Simulation summary

r2SCANh predicts that PbCuAsO4 (space group P-1, triclinic) (remark: without LO-TO splitting) has an ω_max(Γ) of 841 cm^-1.

r2SCAN+U predicts that SrV4O10 (space group P-1, triclinic) (remark: without LO-TO splitting) has an ω_max(Γ) of 1029 cm^-1.

r2SCAN meta-GGA gives La3Ga5SnO14 (space group P3, trigonal) (remark: without LO-TO splitting) an ω_max(Γ) of 756 cm^-1.

r2SCAN+U predicts that CrVO4-type ferric phosphate (remark: without LO-TO splitting) has an ω_max(Γ) of 1140 cm^-1.

r2SCAN+U predicts that Fe4O5 (space group Cmcm) (remark: without LO-TO splitting) has an ω_max(Γ) of 605 cm^-1.

r2SCAN0 gives Zn3Ta2O8 (space group C2/c, monoclinic) (remark: without LO-TO splitting) an ω_max(Γ) of 858 cm^-1.

HSE06 hybrid DFT gives tetragonal barium tungstate (remark: without LO-TO splitting) an ω_max(Γ) of 960 cm^-1. Experimentally, it has a highest zone-centre phonon of 924 cm⁻¹ (scheelite, tetragonal, powder, Raman).

r2SCANh gives Ga2TeS2 (space group I41md, tetragonal) (remark: without LO-TO splitting) an ω_max(Γ) of 391 cm^-1.

PBE0 predicts that Ba2Al6O11 (space group Pnnm, orthorhombic) (remark: without LO-TO splitting) has an ω_max(Γ) of 939 cm^-1.

r2SCANh gives Na2O (disodium oxide) (space group Fm-3m, cubic) (remark: without LO-TO splitting) an ω_max(Γ) of 303 cm^-1.

r2SCANh predicts that La6WO12 (space group R-3, rhombohedral) (remark: without LO-TO splitting) has an ω_max(Γ) of 775 cm^-1.

r2SCANh predicts that CaHf(BO3)2 (space group R-3, rhombohedral) (remark: without LO-TO splitting) has an ω_max(Γ) of 1264 cm^-1.